First-principles data

We ran HSEsol on rhombohedral Ba2ThSnO6 in No. 148 and found that its atomic volume is 15.7 Å^3/atom.

When orthorhombic Tl2Co4O7 in No. 44 is calculated with r2SCAN+U, the atomic volume is 13.6 Å^3/atom.

We ran DFT (r2SCAN) on tetragonal HgPdF4 in No. 127 and found that its atomic volume is 13.8 Å^3/atom.

When orthorhombic AgBiSeBr2 in No. 63 is calculated with HSE06+D3, the atomic volume is 26.2 Å^3/atom.

We ran DFT (r2SCAN) on Gd4Mg2Pd3 in Cmmm and found that its atomic volume is 24.7 Å^3/atom.

We ran hybrid DFT (HSE06) on cubic Hf3GeO8 in No. 215 and found that its atomic volume is 10.6 Å^3/atom.

We ran DFT (r2SCAN) on monoclinic Yb2ZrS4 in No. 12 and found that its atomic volume is 23.0 Å^3/atom.

We ran DFT (r2SCAN) on rhombohedral LiBiCr2O6 in No. 146 and found that its atomic volume is 10.5 Å^3/atom.

When tetragonal Li2Te in No. 129 is calculated with DFT-PBE, the atomic volume is 21.5 Å^3/atom. When Li2Te (Fm-3m) is measured, the volume is 22.93 Å³/atom (diffraction).

When tetragonal Rb2NaLiTe2 in No. 115 is calculated with r2SCAN+rVV10, the atomic volume is 34.4 Å^3/atom.

We ran HSE06+D3 on monoclinic Rb4BiBr3 in No. 11 and found that its atomic volume is 40.2 Å^3/atom.

We ran DFT (r2SCAN) on cubic Cs2NaPbF6 in No. 225 and found that its atomic volume is 18.9 Å^3/atom.

We ran r2SCAN+U on Li4CoFe3O8 in R-3m and found that its atomic volume is 8.8 Å^3/atom.

When rhombohedral Rb2TlSbI6 in No. 146 is calculated with DFT (r2SCAN), the atomic volume is 48.6 Å^3/atom.

We ran vdW-DF-cx on tetragonal PbSbO2I in No. 107 (no spin) and found that its atomic volume is 21.0 Å^3/atom.

When orthorhombic Li2Fe3VO8 in No. 44 is calculated with r2SCAN+U, the atomic volume is 10.2 Å^3/atom.

We ran hybrid DFT (HSE06) on monoclinic NaPS2 in No. 9 and found that its atomic volume is 23.6 Å^3/atom.

We ran r2SCAN+rVV10 on orthorhombic AlHSe in No. 61 and found that its atomic volume is 19.2 Å^3/atom.

When orthorhombic Cs7PdAsP in No. 38 is calculated with DFT (r2SCAN), the atomic volume is 76.3 Å^3/atom.

When monoclinic Ni2Cr2O7 in No. 12 is calculated with r2SCAN+U, the atomic volume is 11.4 Å^3/atom.

When hexagonal SrGd6Pd3 in No. 186 is calculated with DFT (r2SCAN), the atomic volume is 28.6 Å^3/atom.

When rhombohedral TlRuO3 in No. 148 is calculated with DFT (r2SCAN), the atomic volume is 16.8 Å^3/atom.

When trigonal Pb2Fe(CN)6 in No. 147 is calculated with r2SCAN+rVV10, the atomic volume is 15.4 Å^3/atom.

When YSc2S4 in Cmcm is calculated with r2SCAN+rVV10, the atomic volume is 20.1 Å^3/atom.

We ran r2SCAN+rVV10 on orthorhombic MgInBr3 in No. 62 and found that its atomic volume is 28.2 Å^3/atom. Experimentally, it has a volume of 28.69 Å³/atom (diffraction).

We ran DFT-PBE on tetragonal LiGaO2 in No. 141 and found that its atomic volume is 9.1 Å^3/atom. Measurements on LiGaO2 (Pna21) find a volume of 10.75 Å³/atom (diffraction).

When rhombohedral Mg2SBr2 in No. 166 is calculated with r2SCAN+rVV10, the atomic volume is 22.6 Å^3/atom.

We ran r2SCAN+rVV10 on orthorhombic AgAu2I3 in No. 36 and found that its atomic volume is 32.5 Å^3/atom.

When trigonal Ni9Sn in No. 164 is calculated with DFT (r2SCAN), the atomic volume is 11.4 Å^3/atom.

We ran DFT (r2SCAN) on Rb3K5S4 in P-43m and found that its atomic volume is 35.9 Å^3/atom.

We ran DFT (r2SCAN) on rhombohedral K2CeGa6 in No. 166 and found that its atomic volume is 26.0 Å^3/atom.

When triclinic NiSO3·5H2O in No. 1 is calculated with r2SCAN+rVV10, the atomic volume is 8.1 Å^3/atom.